Calculated properties

Mn6CoOs2 (C2/m) by r2SCAN meta-GGA -> volume 13 Å³/atom
NiBi2SiS6 (P-1, #2) by r²SCAN+rVV10 -> density 5.10 g/cm³, energy above competing phases 103 meV/atom, cohesive energy 3.78 eV/atom
Ti3N2 (Cmc21, #36), ISPIN = 1 by r2SCAN meta-GGA -> density 5.10 g/cm³, cohesive energy 6.39 eV/atom, states at Fermi level 0.295 per eV per atom
Fe4Mn3 (I4/mmm, #139) by r2SCAN meta-GGA -> density 7.29 g/cm³, energy above competing phases 62 meV/atom, cohesive energy 3.99 eV/atom, states at Fermi level 0.75 per eV per atom
Bi2S3 (P21/m) by r²SCAN+rVV10 -> magnetic moment 0.0 μB/atom
TiMoAl6 (P4/mmm) by r2SCAN meta-GGA -> density 4.19 g/cm³, energy above competing phases -1 meV/atom, cohesive energy 4.38 eV/atom, states at Fermi level 0.22 per eV per atom
Zr2CS2 (P-3m1, #164) by r2SCAN meta-GGA -> magnetic moment 0.0 μB/atom
VWSn2 (P-3m1) by r2SCAN meta-GGA -> formation energy 0.0 eV/atom
Ruddlesden-Popper Sr2SnO4 (I4/mmm) by r2SCAN meta-GGA -> calculated least direct gap 3.96 eV [expt.: Sr2SnO4 (Cmce): optical gap 4.6 eV (roughly, at an unstated temperature, by optical absorption)]
Th3Ni3Bi4 (I-43d) by HSEsol -> volume 23 Å³/atom
Ba2S2O8(001) surface (Pm, #6) by r2SCAN meta-GGA (remark: perhaps lowered by a distortion) -> surface energy 0.3 J/m2
TcTiO4 (C2/m, #12) by r2SCAN meta-GGA -> shear modulus 97 GPa, Young's modulus 253 GPa
HgBeTe2 (I-42d) by r²SCAN+rVV10 -> formation energy -0.3 eV/atom
Cu3TcO4 (P-43m) by r²SCAN+U -> gain of the lowest order found, collinear or not, over the try's own 0.0 meV per magnetic atom, gain of a non-collinear order with the crystal held 0.0 meV per magnetic atom, gain of a non-collinear order over the lowest collinear one 0.0 meV per magnetic atom, gain of a non-coplanar order over the lowest flat or collinear one 0.0 meV per magnetic atom, lead of the lowest order, collinear or not, over parallel spins 17 meV per magnetic atom, magnetisation with spins free to turn 0.00 T
K2Mn7Fe4O20(OH)2 (C2/m) by r²SCAN+U -> volume 10 Å³/atom
FeMn3NbHf(10-11) surface (P63mc, #186) by r2SCAN meta-GGA -> surface energy 2.4 J/m2